First-principles data

[DFT-r2SCAN] mercury titanium telluride HgTiTe2 (No. 164): magnetic moment = 0.00 μ_B/atom
[DFT-r2SCAN] Y2FeRh3 intermetallic (No. 194): magnetic moment = 0.00 μ_B/atom
[r2SCAN+U] MnVO3(AsO4) (P1): magnetic moment = 0.00 μ_B/atom
[DFT-r2SCAN] MnGe (manganese monogermanide) (No. 198): maximum local magnetic moment = 3.19 Bohr magnetons, saturation magnetisation μ_0M_s = 0.00 T, abs(P(EF)) = 0.0 %, ferromagnetic stabilization energy relative to the lowest competing magnetic order = -19 meV per magnetic atom; vs observed: ordered moment = 1.83 μB (B20 cubic, for Mn, 10 K, neutron powder diffraction), saturation moment per atom = 0.95 μB (B20, in a saturating field, 5 K, approximate; field-induced technical saturation above about 13 T, helimagnet, magnetization curves)
[r2SCAN+rVV10] RuRbOF4 (No. 11): bulk modulus = 26 GPa
[DFT-r2SCAN] Na2As2Se3S (No. 1): magnetic moment = 0.00 μ_B/atom
[DFT-r2SCAN] TcK3O2F3 (No. 123): formation enthalpy = -2.46 eV/atom
[DFT-r2SCAN] CaBe2B2O6 (No. 70): crystallographic density Dx = 2.73 g cm⁻³, energy above the convex hull of competing phases = 79 meV atom⁻¹, atomisation energy per atom = 6.43 eV/atom
[DFT-r2SCAN] Ag3Sb (P4/nmm): formation enthalpy = 0.05 eV/atom; vs observed: Ag3Sb (phase not stated): formation enthalpy = -23 kJ/mol (298 K)
[DFT-r2SCAN] MoFeCo4Ga2 (P4/mmm): V/N = 12.0 A^3/atom
[r2SCAN+rVV10] orthorhombic Cu2GeSe3 (Imm2): formation enthalpy = -0.28 eV/atom; vs observed: formation enthalpy = -173.9 kJ/mol (298 K, EMF)
[r2SCAN+rVV10] Si4As2Te3 (No. 147): bulk modulus = 20 GPa
[DFT-r2SCAN] Rb2PH2 (No. 8): crystallographic density Dx = 2.53 g cm⁻³, atomisation energy per atom = 2.26 eV/atom
[DFT-r2SCAN] NiSeS (P213): spin polarisation of the current along its most favourable direction = 0.0 %, maximal altermagnetic spin-splitting energy = 0.00 eV, average altermagnetic spin splitting = 0.000 eV, energy gain of the most stable altermagnetic configuration over the lowest non-altermagnetic one = -6.1 meV per magnetic atom
[DFT-r2SCAN] CsGd2Pt7 intermetallic (No. 166): maximum local magnetic moment = 7.03 Bohr magnetons, saturation magnetisation μ_0M_s = 0.65 T, abs(P(EF)) = 13 %, ferromagnetic stabilization energy relative to the lowest competing magnetic order = 0.0 meV per magnetic atom
[DFT-r2SCAN] calcium molybdenum sulfide CaMo6S8 (No. 2), NSP calculation: formation enthalpy = -0.98 eV/atom
[r2SCANh] CuScS2 (I-42d): calculated band-gap energy = 1.98 eV; vs observed: CuScS2 (P3m1): band gap = 2.05 eV (powder, diffuse reflection spectroscopy)
[r2SCAN+U] VAlSi2O8 (No. 5): formation enthalpy = -2.86 eV/atom
[r2SCAN+rVV10] cubic stannic oxide (No. 205): formation enthalpy = -1.87 eV/atom; vs observed: SnO2 (cassiterite, P42/mnm): formation enthalpy = -581 kJ/mol (298 K)
[DFT-r2SCAN] cesium gold cadmium arsenide Cs2Au2CdAs2 (No. 12): crystallographic density Dx = 5.50 g cm⁻³, atomisation energy per atom = 2.66 eV/atom
[r2SCAN+U] MnO (manganese monoxide) (No. 166): V/N = 11.0 A^3/atom; vs observed: MnO (Fm-3m): volume = 10.97 Å³/atom (diffraction)
[r2SCAN+D4] HgBiO2I (No. 11): formation enthalpy = -0.85 eV/atom
[DFT-r2SCAN] MnPt2Be (I4/mmm): crystallographic density Dx = 14.18 g cm⁻³, atomisation energy per atom = 5.24 eV/atom, N(EF) = 0.146 per eV per atom
[r2SCAN+U] Pb2FeVO6 (P4mm): crystallographic density Dx = 7.75 g cm⁻³, N(EF) = 0.05 per eV per atom
[DFT-r2SCAN] NiPdTe (Pnma): V/N = 16.6 A^3/atom
[r2SCAN+U fit to orders, Monte Carlo] FeCrO5P (No. 15), transition: Néel: T_N (fit to magnetic configurations) = 85 K
[DFT-r2SCAN] SrLuO4B (No. 62): V/N = 13.3 A^3/atom
[DFT-r2SCAN] lanthanum platinum silicide La2PtSi2 (No. 12): transport spin polarisation Pt (negative for minority spin) = 0.0 %
[DFT-r2SCAN] barium manganese arsenide Ba2Mn3As4 (No. 65): maximum local magnetic moment = 3.97 Bohr magnetons, saturation magnetisation μ_0M_s = 0.00 T, ferromagnetic stabilization energy relative to the lowest competing magnetic order = -433 meV per magnetic atom
[r2SCAN+U+rVV10] cesium chromium tin chloride Cs2CrSnCl6 (No. 15) (remark: the magnetic order is undecided): magnetic moment = 0.40 μ_B/atom
[DFT-r2SCAN] Cs2KFe2S4 (C2/m): crystallographic density Dx = 3.32 g cm⁻³, energy above the convex hull of competing phases = 14 meV atom⁻¹, atomisation energy per atom = 3.72 eV/atom
[r2SCAN+U+rVV10] manganese bromide Mn3Br7 (No. 2): magnetic moment = 0.00 μ_B/atom